Calculated properties

Within HSE06@PBE, CaCdHg$_{6}$S$_{8}$ (space group P-42m) (pressurized to 8 GPa) is found to have a calculated smallest direct gap of 1.256 eV.

Within HSE03, ScInSi$_{2}$O$_{7}$ (space group C2) is found to have a calculated smallest direct gap of 4.961 eV.

ordered W$_{0.5}$Mo$_{0.5}$S$_{0.5}$Se$_{1.5}$ (space group P3m1) was studied in GW (G0W0 from PBE), where its calculated smallest direct gap equals 1.833 eV.

Within B3LYP, Ga2AlN3 (space group P3m1) (-1.5% uniaxial strain along [11-20]) is found to have a calculated smallest direct gap of 4.257 eV. When Ga2AlN3 (alloy, P63mc) is measured, the band gap is 4.09 eV (film, photoluminescence peak).

Si$_{2}$GeO$_{6}$ (space group C222) was studied in HSE06@PBE, where its calculated smallest direct gap equals 6.452 eV.

cubic lead titanate (input space group Pmmm, No. 47) was studied in GW (G0W0 from PBE), where its calculated smallest direct gap equals 2.845 eV.

Within HSE06, ordered In$_{0.75}$Ga$_{0.25}$Se$_{0.75}$S$_{0.25}$ (space group P3m1) is found to have a calculated smallest direct gap of 1.333 eV.

KScZr$_{2}$O$_{6}$ (space group P4/mmm) was studied in LDA, where its calculated smallest direct gap equals 1.949 eV.

Within vdW-DF-cx, Sr2ZnMoO6 (space group Fm-3m) (at 4.5 GPa) is found to have a calculated smallest direct gap of 2.280 eV.

half-Heusler ZrCoSb (space group F-43m) was studied in HSEsol, where its calculated smallest direct gap equals 2.514 eV.

Within LDA+U, ordered Mg$_{0.5}$Zn$_{0.5}$O (space group P3m1) (biaxial ε$_{∥}$ = +1%, (0001) plane) is found to have a calculated smallest direct gap of 2.202 eV. In the lab, Mg0.5Zn0.5O (alloy, P63mc) shows a band gap of 4.5 eV (film).

Within RPBE, Bi2O2Se (space group I4/mmm) is found to have a calculated smallest direct gap of 1.553 eV.